PBEsol run on CdZnSSe (space group P3m1) finished: cell length a = 4.016 Å, unit cell dimension c = 20.19 Å, mass density = 5.101 g/cc, ⟨dNN⟩ = 2.449 Å, shortest Zn–X distance (X in the first shell) = 2.326 Å, largest Zn–ligand distance in the first coordination shell = 2.436 Å
PBE+U run on Eu2Rh5B4 (space group Fmmm, no. 69) finished: cell length a = 5.550 Å, unit-cell parameter b = 10.07 Å, unit cell dimension c = 11.27 Å [experiment: a = 5.492, b = 9.914, c = 11.237 Å (on the paper's own axes)]
PBEsol run on RbK5Cl6 (space group C2/m, no. 12), +2.25% (100) biaxial strain finished: cell length a = 7.567 Å, unit-cell parameter b = 13.66 Å, unit cell dimension c = 7.888 Å, mass density = 2.144 g/cc, ⟨dNN⟩ = 3.132 Å, shortest Cl–X distance (X in the first shell) = 3.107 Å
PBE run on Sr3Ru2SnO9 (space group P4/mmm, no. 123) finished: cell length a = 4.019 Å, unit cell dimension c = 12.07 Å, mass density = 6.196 g/cc, ⟨dNN⟩ = 2.155 Å, shortest Ru–X distance (X in the first shell) = 1.957 Å, largest Ru–ligand distance in the first coordination shell = 2.010 Å
r2SCAN run on Ga2AsBi (space group P-4m2, no. 115), at a pressure of 1.5 GPa finished: cell length a = 5.242 Å, unit cell dimension c = 3.217 Å, mass density = 7.953 g/cc, ⟨dNN⟩ = 2.710 Å, shortest Bi–X distance (X in the first shell) = 2.873 Å, largest Bi–ligand distance in the first coordination shell = 3.321 Å
PBE run on DyNi2Ge (space group Pnma, no. 62) finished: cell length a = 7.122 Å, unit-cell parameter b = 6.492 Å, unit cell dimension c = 5.499 Å
LDA run on Zn5S4Te (space group I-4m2, no. 119) finished: cell length a = 3.865 Å, unit cell dimension c = 27.03 Å, mass density = 4.793 g/cc, ⟨dNN⟩ = 2.339 Å, shortest Zn–X distance (X in the first shell) = 2.315 Å, largest Zn–ligand distance in the first coordination shell = 2.541 Å
PBEsol run on BaSrRu2O6 (space group Imm2, no. 44), uniaxially strained by +1.5% along [010] finished: cell length a = 5.548 Å, unit-cell parameter b = 7.993 Å, unit cell dimension c = 5.586 Å, mass density = 7.013 g/cc, ⟨dNN⟩ = 2.101 Å, shortest O–X distance (X in the first shell) = 1.975 Å
PBE run on K2CaC2O6 (space group R-3m, no. 166), -1% (0001) biaxial strain finished: cell length a = 5.390 Å, unit cell dimension c = 18.77 Å, mass density = 2.514 g/cc, ⟨dNN⟩ = 1.675 Å, shortest Ca–X distance (X in the first shell) = 2.336 Å, largest Ca–ligand distance in the first coordination shell = 2.336 Å [experiment: unstrained K2CaC2O6 (buetschliite, R-3m): density = 2.61 g/cm³; unstrained K2CaC2O6 (R-3m): a = 5.387, c = 18.16 Å (diffraction)]
r2SCAN run on Bi2TiAlO6 (space group Fm-3m, no. 225), at a pressure of 3 GPa finished: cell length a = 7.673 Å, mass density = 8.656 g/cc, ⟨dNN⟩ = 2.056 Å, shortest O–X distance (X in the first shell) = 1.882 Å, largest O–ligand distance in the first coordination shell = 1.954 Å, ΔV/V0 = -1.442 %
PBEsol run on InGaN2 (space group P63mc), at 6 GPa finished: cell length a = 3.251 Å, unit cell dimension c = 10.56 Å, mass density = 7.303 g/cc, ⟨dNN⟩ = 1.959 Å, shortest Ga–X distance (X in the first shell) = 1.864 Å, largest Ga–ligand distance in the first coordination shell = 2.024 Å
r2SCAN run on Ta2NbWRu4 (space group P4mm, no. 99), at a pressure of 2 GPa finished: cell length a = 2.987 Å, unit cell dimension c = 13.93 Å, mass density = 13.94 g/cc, ⟨dNN⟩ = 2.693 Å, shortest W–X distance (X in the first shell) = 2.633 Å, largest W–ligand distance in the first coordination shell = 2.987 Å
PBE run on Zn2SnSiN4 (space group Pc, no. 7) finished: cell length a = 5.314 Å, unit-cell parameter b = 6.604 Å, unit cell dimension c = 5.555 Å, mass density = 5.684 g/cc, ⟨dNN⟩ = 1.901 Å, lattice angle β of the conventional cell = 90.14 degrees
PBE+D3(BJ) run on β-bismuth monoiodide (space group C2/m, no. 12) finished: cell length a = 14.47 Å, unit-cell parameter b = 4.375 Å, unit cell dimension c = 10.57 Å, mass density = 7.038 g/cc, ⟨dNN⟩ = 3.087 Å, lattice angle β of the conventional cell = 108.6 degrees [experiment: a = 14.386, b = 4.43, c = 10.493 Å (on the paper's own axes)]
PBE+U run on CaCoSi2O6 pyroxene finished: cell length a = 9.926 Å, unit-cell parameter b = 9.037 Å, unit cell dimension c = 5.326 Å, lattice angle β of the conventional cell = 106.1 degrees [experiment: a = 9.806, b = 8.95, c = 5.243 Å (single crystal, single-crystal X-ray diffraction, on the paper's own axes)]
r2SCAN run on SrCaTa2O6 (space group Imm2, no. 44), -2.4% (001) biaxial strain finished: cell length a = 5.518 Å, unit-cell parameter b = 7.758 Å, unit cell dimension c = 5.802 Å, mass density = 7.829 g/cc, ⟨dNN⟩ = 2.103 Å, shortest Sr–X distance (X in the first shell) = 2.507 Å
PBEsol run on Si5C3Ge2 (space group Cm, no. 8), uniaxially strained by +3.6% along [001] finished: cell length a = 12.18 Å, unit-cell parameter b = 3.094 Å, unit cell dimension c = 8.960 Å, mass density = 3.813 g/cc, ⟨dNN⟩ = 2.017 Å, shortest C–X distance (X in the first shell) = 1.854 Å
PBE run on Pt2RuNiGe4 (space group Pm, no. 6), at a pressure of 1.5 GPa finished: cell length a = 5.537 Å, unit-cell parameter b = 3.622 Å, unit cell dimension c = 6.191 Å, mass density = 11.24 g/cc, ⟨dNN⟩ = 2.447 Å, mean bond length between the Ru site and its 10 nearest neighbours = 2.675 Å
PBE run on CuBiTeSe (space group Pmc21, no. 26) finished: cell length a = 4.250 Å, unit-cell parameter b = 4.370 Å, unit cell dimension c = 12.63 Å, mass density = 6.783 g/cc, ⟨dNN⟩ = 2.544 Å, shortest Bi–X distance (X in the first shell) = 2.713 Å
PBE run on Hf2NbO6 (space group P-3m1) finished: cell length a = 3.562 Å, unit cell dimension c = 8.794 Å, mass density = 9.379 g/cc, ⟨dNN⟩ = 2.181 Å, shortest Hf–X distance (X in the first shell) = 2.186 Å, largest Hf–ligand distance in the first coordination shell = 2.210 Å
rev-vdW-DF2 run on molybdenum ditelluride (space group P21/m, no. 11) finished: cell length a = 6.350 Å, unit-cell parameter b = 3.502 Å, unit cell dimension c = 13.77 Å, mass density = 7.626 g/cc, ⟨dNN⟩ = 2.745 Å, lattice angle β of the conventional cell = 93.17 degrees [experiment: a = 6.339, b = 3.466, c = 13.844 Å (1T' monoclinic, X-ray diffraction, on the paper's own axes), density = 7.67 g/cm³ (β, monoclinic)]
LDA run on Hf2AuAl3 (space group R-3m, no. 166), +2.4% (11-20) biaxial strain finished: cell length a = 5.318 Å, unit cell dimension c = 12.89 Å, mass density = 10.22 g/cc, ⟨dNN⟩ = 2.750 Å, shortest Hf–X distance (X in the first shell) = 3.030 Å, largest Hf–ligand distance in the first coordination shell = 3.312 Å
r2SCAN run on W2Si3C5 (space group I-4m2), -3% biaxial strain in the (001) plane finished: cell length a = 3.053 Å, unit cell dimension c = 23.70 Å, mass density = 7.700 g/cc, ⟨dNN⟩ = 1.904 Å, shortest W–X distance (X in the first shell) = 1.977 Å, largest W–ligand distance in the first coordination shell = 2.068 Å
PBEsol run on Mo5B6 (space group Cmmm, no. 65), -3% (001) biaxial strain finished: cell length a = 2.975 Å, unit-cell parameter b = 21.61 Å, unit cell dimension c = 3.230 Å, mass density = 8.708 g/cc, ⟨dNN⟩ = 2.010 Å, shortest Mo–X distance (X in the first shell) = 2.279 Å